TM run on CaMoO4 in P2/c finished: calculated band gap = 3.0 eV; vs experiment: CaMoO4 (I41/a): band gap = 4.76 eV (single crystal, optical absorption edge)
optB88-vdW run on IrIn₃ in No. 63, (010) slab, 9.6 Å film finished: calculated band gap = 0.0 eV; vs experiment: bulk IrIn3 (P42/mnm): band gap = 0 eV (metallic, no gap)
DFT-PBEsol run on Mn₂FeCo in No. 160 finished: calculated band gap = 0.0 eV
HISS run on Pt₃Cu₄ in No. 160, (112̄0) slab, 6.7 Å film finished: calculated band gap = 0.0 eV
DFT-HSE06 run on CoSnF₆ in No. 148, (101̄0) slab, 7.6 Å film finished: calculated band gap = 2.3 eV
HISS run on NaGeBiTe3 in P3m1 finished: calculated band gap = 1.6 eV
HISS run on HfTa₅Mo₄ in No. 123 finished: calculated band gap = 0.0 eV
DFT-HSE06 run on HfTi₄C₂N₃ in No. 12, (001) slab, 19.3 Å film finished: calculated band gap = 0.0 eV
DFT-HSE06 run on Hf₆NO in No. 148, (101̄0) slab, 8.0 Å film finished: calculated band gap = 0.0 eV
DFT-PBEsol run on Sn4Sb2Te5Se3 in P1 finished: calculated band gap = 0.0 eV
sX-LDA run on Rb₃NbSe₃Te in No. 36 finished: calculated band gap = 2.1 eV
GW (G₀W₀@r2SCAN) run on BaAlSiF in No. 129, (100) slab, 4.2 Å film finished: calculated band gap = 2.1 eV